* HgZn2Te3 (space group Imm2): r2SCAN calculated density 6.46 g/cm^3, signed distance to the hull of all other phases (positive above) 6 meV atom⁻¹, cohesive energy per atom 2.14 eV per atom
* wurtzite-stannite Cu2CdSiS4: r²SCANh calculated band gap 2.18 eV; vs experimental value: band gap = 2.45 eV (wurtz-stannite, 300 K, indirect)
* BaGeTeO6 (space group P312), temperature: 300: r2SCAN κ_L along the highest-κ direction at 300 K (r2SCAN, BTE) 10.12 W/mK, Tr(κ_L)/3 of the isotopically pure material at 300 K (BTE, r2SCAN functional) 8.41 W/mK, four-phonon contribution to the total scattering rate of heat-carrying phonons at 300 K (BTE, r2SCAN) 5.4 %, MFP below which phonons contribute 50% of κ_lat at 300 K (r²SCAN, BTE) 27.3 nm, lattice contribution to the thermal conductivity along a at 300 K (Boltzmann transport, r2SCAN functional) 10.12 W/mK, κ_L along b at 300 K (r2SCAN, phonon BTE) 10.12 W/mK
* CuAu-I-type MnPd: r²SCAN+DMFT at 600 K with a fixed double counting relative resistivity variation (assumed scattering rate 1/τ → 0.1/τ) 12 %, thermoelectric power factor S²σ of the paramagnetic phase at 600 K from DMFT 5.0 μW/(cm K²), κ_e(600 K) from paramagnetic DMFT 13.3 W/mK
* CdAlSbS (space group Pmn2_1): r2SCAN net magnetization 0.00 μB/atom
* Y3PtO (space group Cmcm): r2SCAN B_0 98 GPa
* In5SnSb3Te (space group P1): optB86b-vdW calculated density 5.47 g/cm^3, signed distance to the hull of all other phases (positive above) 32 meV atom⁻¹
* Sc12Ni6In (space group Im-3): r2SCAN formation enthalpy -0.38 eV per atom
* CaIn (space group Pm-3m), spin-orbit: if heavy: r2SCAN logarithmic average phonon frequency ω_log in r2SCAN, including any spin-orbit correction 6.3 meV, r2SCAN London penetration depth λ_L in the clean limit, including any SOC correction 39 nm, clean-limit coherence length (r2SCAN, with any SOC correction) 1213 nm, product λ⟨ω²⟩ of EPC constant and mean square phonon frequency in r2SCAN, with any SOC correction 54 meV², pair-breaking current density in the absence of defects 5.6 MA/cm²
* CuBS2 (space group I-42d): a learned potential, quasi-harmonic to first order, on a structure that the potential relaxed and DFT didn't thermal expansion coefficient along the c axis at 300 K from a machine-learned potential -1.9 ppm/K
* Ag2B2SeS3 (space group C2): r2SCAN κ_L along the highest-κ direction at 300 K (r2SCAN, BTE) 1.54 W/mK
* Sn2SeBr2 (space group R-3m): HSE06 calculated band gap 1.23 eV
* Mg5Pd6Ag4Si16 (space group F-43m): r²SCAN, Reuss's bound at 300 K r2SCAN Reuss-averaged bulk modulus at 300 K 103.6 GPa
* Nb2Pd8Pt (space group C2/m): G₀W₀@r²SCAN τ_e at 2 eV (G₀W₀) 5.2 fs, hot-electron inelastic mean free path at 2 eV calculated with G0W0 1.4 nm, hot-electron inelastic mean free path at 5 eV calculated with G0W0 1.5 nm, τ_h at 2 eV (G₀W₀) 4.8 fs, hole λ_inel (2 eV, G₀W₀) 0.9 nm
* CdBeS2 (space group I-42d): HSE06 calculated band gap 3.56 eV
* c-zirconium dioxide: r²SCAN+rVV10 formation enthalpy -3.76 eV per atom; vs experimental value: ZrO2 (α, monoclinic, P21/c): formation enthalpy = -263.04 kcal/mol (single crystal, 298.15 K)
* Sc3As2S (space group Immm): r²SCAN+rVV10 B_0 98 GPa
* Cu2GaAlTe4 (space group I-4): HSE06 calculated E_g (direct) 1.68 eV, calculated density 5.51 g/cm^3, signed distance to the hull of all other phases (positive above) 0 meV atom⁻¹; vs experimental value: Cu2GaAlTe4 (alloy, I-42d): band gap = 1.65 eV (film, optical absorption)
* Mn6Co5Ge (space group P3m1): r2SCAN shear elastic modulus 98 GPa, Young's modulus of elasticity 244 GPa
* wurtzite-derived Zn2PN3: DD-RSH-CAM with spin-orbit coupling calculated excess of the smallest direct bandgap over the fundamental bandgap at the DD-RSH-CAM level 0.89 eV
* Bi2NiO6 (space group P4_2/mnm): Boltzmann equation in the hybrid HSE06 fractional contribution of the wave-like channel to κ_ph at T = 300 K (BTE, HSE06 force constants) 2.32 %, mean ratio of phonon linewidth to phonon frequency at 300 K from the Boltzmann equation with HSE06 force constants 1.24 %
* ScPtP (space group Pnma): r2SCAN (remark: only rough, in a semimetal) ratio of the two largest principal plasma energies (smaller/larger) 0.86
* rock-salt calcium telluride: PBE0 net magnetization 0.00 μB/atom
* Cs4O (space group I4_1/amd), (301) face: r²SCAN+rVV10 surface formation energy 0.09 J m-2